NbPtS2Se2 in Cm was studied in r2SCAN+D3(BJ), where its volume equals 20.6 Å³ per atom.

Within SevenNet-l3i5 (machine-learned potential), Au2AgZn in P4/mmm is found to have a volume of 17.1 Å³ per atom.

Within DFT (r2SCAN), WPd12 in Im-3 is found to have a volume of 15.5 Å³ per atom.

Within DFT (r2SCAN), Sn3Si2 in R3m (+1.6% [11-20] uniaxial strain) is found to have a volume of 28.9 Å³ per atom.

Co4Pt5Cu in P4/mmm (biaxial ε_∥ = +2%, (001) plane) was studied in EAM (force field), where its volume equals 12.9 Å³ per atom.

Within DFT-PBEsol, YMnC2 in Cmcm (spins 90° spiral) is found to have a volume of 11.6 Å³ per atom.

Hf3CoNi2Si3 in P3m1 was studied in MACE-MPA-0 (machine-learned potential), where its volume equals 16.4 Å³ per atom.

Within hybrid DFT (HSE06), CoNi2Sn3 in P-3m1 (remark: doubtful: it relaxed to a cell whose proportions differ from the given one's by over 8%) is found to have a volume of 15.5 Å³ per atom.

Experiment gives MoIr3 (P63/mmc) a volume of 14.29 Å³/atom (diffraction). Within revTPSS, D019 MoIr3 is found to have a volume of 14.3 Å³ per atom.

HfTaNbWC4 in Cm (-1% [001] uniaxial strain) was studied in DFT (r2SCAN), where its volume equals 11.2 Å³ per atom.

Measurements on unstrained USiS (P4/nmm) find a volume of 19.59 Å³/atom (diffraction). Within PET-OMat-S (machine-learned potential), USiS in P4/nmm (+2.4% biaxial strain in the (001) plane) is found to have a volume of 19.5 Å³ per atom.

Within DFT (LDA), Pb4SnS3Se2 in I4/mmm (at 4 gigapascals) is found to have a volume of 23.9 Å³ per atom.

Within DFT-PBEsol, AlB2N2P in P3m1 (at 6 gigapascals) is found to have a volume of 9.2 Å³ per atom.

Within SevenNet-0 (machine-learned potential), MgTiSi2O7 in C2 is found to have a volume of 11.1 Å³ per atom.

Within DFT (r2SCAN), Ge6S2SeTe3 in Pmmm is found to have a volume of 23.8 Å³ per atom.

Ni4ZnGaN2 in P-6m2 was studied in hybrid DFT (HSE06), where its volume equals 10.5 Å³ per atom.